First-principles data

At the PBE level, rock-salt YSb shows a D(E) averaged from about 0.2 eV below to about 0.2 eV above E$_F$ of 0.143 states/eV per atom.
At the PBEsol level, fcc Al (-0.8% (111) biaxial strain) shows a volume of 16.0 Å^3/atom. Experiment gives unstrained Al (Fm-3m) a volume of 16.41 Å³/atom (diffraction).
At the PBEsol level, ScCuAs2 in P4/nmm (remark: without LO-TO splitting) shows a highest optical phonon frequency at Γ of 237 cm⁻¹.
At the BLYP level, zinc-blende SiGe in F-43m (-0.5% biaxial strain in the (001) plane) shows a m$_e$* of 0.14 mₑ.
According to PET-MAD-S 1.6 (machine-learned potential), tetragonal KLiSe in No. 129 (+1.5% (110) biaxial strain) has an average lattice thermal conductivity at 300 K of 3.225 W/m-K, a κ$_L$ perpendicular to c at 300 K of 3.905 W/m-K, a lattice thermal conductivity parallel to c (300 K) of 1.864 W/m-K and a directionally averaged lattice thermal conductivity at 300 K without isotope scattering of 3.343 W/m-K.
At the PBEsol level, hexagonal Lu in No. 194 shows a ρ$_{calc}$ of 10.56 g/cm^3, an average nearest-neighbor distance ⟨d$_{NN}$⟩ of 3.335 Å, a unit cell dimension a of 3.446 Å, a unit-cell edge length c of 5.353 Å and a mean Lu-site bond distance (CN = 12) of 3.390 Å. In experiments on Lu (P63/mmc), the density is 9.74 g/cm³ (hcp, 298 K) and a = 3.505, c = 5.549 Å.
According to r2SCAN, hR3-CaSi$_2$ (+2.4% axial strain in the [1$\bar{1}$00] direction) (remark: doubtful) has an electrical resistivity at 300 K of 37.7 μΩ cm. Measurements on unstrained CaSi2 (3-layer polytype, R-3m) find a resistivity of 33.2 μΩ cm (polycrystal, 273 K).
According to LDA (VWN)+SOC, Heusler TiNi$_2$Sn (at a pressure of 2 GPa) has a D(E) averaged from about 0.2 eV below to about 0.2 eV above E$_F$ of 0.645 states/eV per atom and a mean magnitude of the group velocity on the Fermi surface of 3.131 10⁵ m/s.
According to PW91, cubic Mo in No. 229 (+0.8% (001) biaxial strain) has a bulk resistivity × MFP, basal plane of 6.134 10⁻¹⁶ Ω m², a ρλ product along [001] of 6.099 10⁻¹⁶ Ω m², an E(ε) − E(0) of 3.112 meV per atom and an avg. in-plane stress (+ = tension) of 4.022 GPa.
According to PET-OMAD-S (machine-learned potential), L10 PtZn has a stiffness matrix element C44 of 80.11 GPa, a Hill-averaged Poisson ratio of 0.340, a polycrystalline P-wave velocity of 4.221 km/s, a transverse wave speed c$_T$ in a polycrystalline solid of 2.080 km/s and a Debye temperature derived from elastic moduli of 289.0 K.
According to PBEsol, shandite-type Ni3Sn2S2 in R-3m (+1.2% uniaxial strain along [0001]) has a mean lateral strain ε$_{lat}$ of -0.397 %.
At the PBEsol level, trigonal TaMoCS in No. 156 shows a bulk modulus B$_0$ of 258 GPa.
At the PET-OMAD-S (machine-learned potential) level, trigonal WAlN$_2$ in No. 156 shows a stiffness matrix element C44 of 73.91 GPa, a Hill-averaged Poisson ratio of 0.335, a polycrystalline P-wave velocity of 6.471 km/s, a transverse wave speed c$_T$ in a polycrystalline solid of 3.224 km/s and a Debye temperature derived from elastic moduli of 483.9 K.
According to PBEsol, orthorhombic TiWAl$_6$ in No. 65 has a ρ$_{calc}$ of 5.425 g/cm^3, an average nearest-neighbor distance ⟨d$_{NN}$⟩ of 2.677 Å, a unit cell dimension a of 5.356 Å, a b lattice parameter of 8.390 Å, a unit-cell edge length c of 5.362 Å and a mean Ti-site bond distance (CN = 12) of 2.777 Å.
According to PBEsol, rhombohedral Y$_2$ScInN$_4$ in No. 166 has a heat of formation of -1.40 eV/atom.
At the PBEsol level, body-centered cubic W shows a bulk modulus B$_0$ of 326 GPa. Experimentally, it has a bulk modulus of 323.2 GPa (300 K).
At the PBEsol level, alpha-Ti (-3.6% (0001) biaxial strain) shows a D(E) averaged from about 0.2 eV below to about 0.2 eV above E$_F$ of 1.069 states/eV per atom, an intraband plasma frequency ω$_p$ (isotropic average) of 3.696 eV, a bare in-plane plasma frequency ω$_p$,ab of 3.496 eV, a c-axis Drude plasma frequency of 4.069 eV, a ρ × λ (directional average) of 12.25 10⁻¹⁶ Ω m² and a bulk resistivity × MFP, basal plane of 14.33 10⁻¹⁶ Ω m². In experiments on unstrained Ti (P63/mmc), the plasma energy is 2.52 eV (Drude fit by eye to infrared optical constants).
At the PET-OMAD-S (machine-learned potential) level, rock-salt SrSe in Fm-3m shows a bulk modulus B$_0$ of 41 GPa. Experimentally, it has a bulk modulus of 45 GPa (powder, high-pressure X-ray diffraction).
According to PBEsol, A15 V$_3$Sn in No. 223 has a unit cell dimension a of 4.901 Å, a ρ$_{calc}$ of 7.662 g/cm^3 and an average nearest-neighbor distance ⟨d$_{NN}$⟩ of 2.523 Å. When it is measured, a = 4.94 Å (powder).
At the r2SCAN level, tetragonal MgZn$_2$O$_3$ in No. 139 shows a volume of 9.6 Å^3/atom.
According to HSE06@PBE, tetragonal Na$_2$HgO$_2$ in No. 139 has a calculated energy gap of 3.09 eV.
According to PBE0, alpha-MgH2 in P42/mnm (+1% uniaxial strain along [110], other dimensions held) has a calculated min. direct gap of 6.460 eV.
At the PBEsol level, rock-salt ScS in Fm-3m (at 8 GPa) (remark: doubtful) shows an electrical resistivity at 300 K of 18.5 μΩ cm. As measured, ScS (Fm-3m) at ambient pressure has a resistivity of 20 μΩ cm (300 K).
According to PET-MAD-S 1.6 (machine-learned potential), hexagonal ordered TaAs$_{0.5}$P$_{0.5}$ in No. 187 has a lowest Γ-point phonon frequency excluding acoustic modes (imaginary reported as negative) of 142.2 cm⁻¹.